MnGe in P213; DFT-r2SCAN; volume 14.3 Å³/atom
ordered MnAs0.5P0.5 in P-6m2, No. 187; DFT-r2SCAN; density 5.74 g/cm³; energy above competing phases 17 meV/atom; cohesive energy 3.66 eV/atom; states at Fermi level 0.44 per eV per atom
CuMnCl4 in I-4m2; r2SCAN+U; volume 22.3 Å³/atom
YMnAsO in P4/nmm, No. 129; r2SCAN+rVV10; largest atomic moment 3.76 μB; magnetisation 0.00 T; lead of parallel spins over the best other order -512 meV per magnetic atom
SrCoO2 in P4/nmm, No. 129; DFT-r2SCAN; net magnetic moment 0.00 μB/atom
Sc2Ni6B in Fm-3m, No. 225; DFT-r2SCAN (remark: the magnetic order is undecided); largest atomic moment 0.15 μB; magnetisation 0.09 T; size of the spin polarisation at Fermi level 48 %; lead of parallel spins over the best other order 3 meV per magnetic atom
CrVO3 in R-3; r2SCAN+U; density 5.05 g/cm³; energy above competing phases 0 meV/atom
CaZnOSe in P63mc, No. 186; DFT-r2SCAN; net magnetic moment 0.00 μB/atom
YZnAsO in P63mc, No. 186; DFT-r2SCAN; strain at the best match to Si(111) that keeps its symmetry 2.2 %; smallest cell that fits Si(111) within 2% 167 Å²; strain at the best simple match to Si(111) that keeps its symmetry 2.2 %; strain at the best simple match to Si(111) 2.2 %
BaSr2SiO5 in I4/mcm; DFT-HSE06; calculated band gap 5.43 eV
EuFe2As2 (europium iron arsenide) in I4/mmm, No. 139; DFT-r2SCAN; density 7.19 g/cm³; energy above competing phases -57 meV/atom; cohesive energy 4.10 eV/atom; states at Fermi level 0.23 per eV per atom
ThMnSiO in P4/nmm, No. 129; DFT-r2SCAN; volume 17.3 Å³/atom
Pr2CBr in P63/mmc, No. 194; DFT-r2SCAN; density 6.46 g/cm³; energy above competing phases -66 meV/atom; states at Fermi level 0.40 per eV per atom
Li2HfO3 (lithium hafnate) in C2/c, No. 15; DFT-r2SCAN; volume 9.9 Å³/atom
LaFeCrO6 in P312, No. 149; DFT-r2SCAN; largest atomic moment 2.11 μB; magnetisation 0.11 T
BaGdFe2O5 in P4/mmm, No. 123; DFT-r2SCAN; volume 12.8 Å³/atom; vs expt.: BaGdFe2O5 (Pmma): volume 13.10 Å³/atom (diffraction)
Cr3Fe2Sn3 in P63/mmc, No. 194; DFT-PBE; net magnetic moment 0.00 μB/atom
Sc2CBr in R-3m, No. 166, partner: Mg(0001), face: (0 1 2); DFT-PBEsol; work of adhesion to Mg(0001) by PBEsol 0.96 J/m²; wetting ratio with Mg(0001) by PBEsol 0.76; energy of the interface with Mg(0001) by PBEsol 1.09 J/m²
KCoO2 in I-42d; DFT-r2SCAN; strain at the best match to Fe(001) that keeps its symmetry 0.7 %; smallest cell that fits Fe(001) within 2% 33 Å²; strain at the best simple match to Fe(001) that keeps its symmetry 0.7 %; strain at the best simple match to Fe(001) 0.7 %
MnMo2Cl6 in P42/mmc, No. 131; r2SCAN+U; density 3.38 g/cm³; energy above competing phases 253 meV/atom
Co2MnSe3 in I-4m2; DFT-r2SCAN; net magnetic moment 0.00 μB/atom
K2MnTe2 in Ibam, No. 72; DFT-r2SCAN; formation energy -1.10 eV/atom
Sr2B2O5 in P4/nbm; DFT-r2SCAN; net magnetic moment 0.00 μB/atom
trirutile iron tellurate; r2SCAN+U; net magnetic moment 0.00 μB/atom
wurtzite manganese(II) oxide; r2SCAN+U; largest atomic moment 4.01 μB; magnetisation 0.00 T; lead of parallel spins over the best other order -139 meV per magnetic atom; vs expt.: MnO (Fm-3m): ordered moment 5 μB (for Mn, neutron diffraction)
KSrAs in P4/nmm, No. 129; DFT-r2SCAN; density 2.93 g/cm³; cohesive energy 2.80 eV/atom
MnNiAs in P42/mmc; DFT-r2SCAN (remark: the magnetic order is undecided); net magnetic moment 1.30 μB/atom
KFeS2 (potassium dithioferrate) in C2/c, No. 15; DFT-r2SCAN; largest atomic moment 3.24 μB; magnetisation 0.00 T; vs expt.: ordered moment 2.43 μB (for Fe, moment 13 deg from chain axis)
CaMgMn2Si2 in P4mm; DFT-r2SCAN; density 3.39 g/cm³; energy above competing phases 58 meV/atom; cohesive energy 3.63 eV/atom; states at Fermi level 0.22 per eV per atom
anti-Ruddlesden-Popper Ca4Sb2O; r2SCAN+rVV10; volume 25.2 Å³/atom; vs expt.: volume 25.53 Å³/atom (diffraction)
cubic perovskite thallium manganese chloride in Pm-3m, No. 221, transition: Néel; r2SCAN linear response, Monte Carlo; Néel temperature by linear response 144 K; vs expt.: TlMnCl3 (phase not stated): Néel temperature 120 K (magnetometry)
LiMnO2 (lithium manganese(III) oxide) in I41/amd, No. 141; r2SCAN+U; net magnetic moment 0.00 μB/atom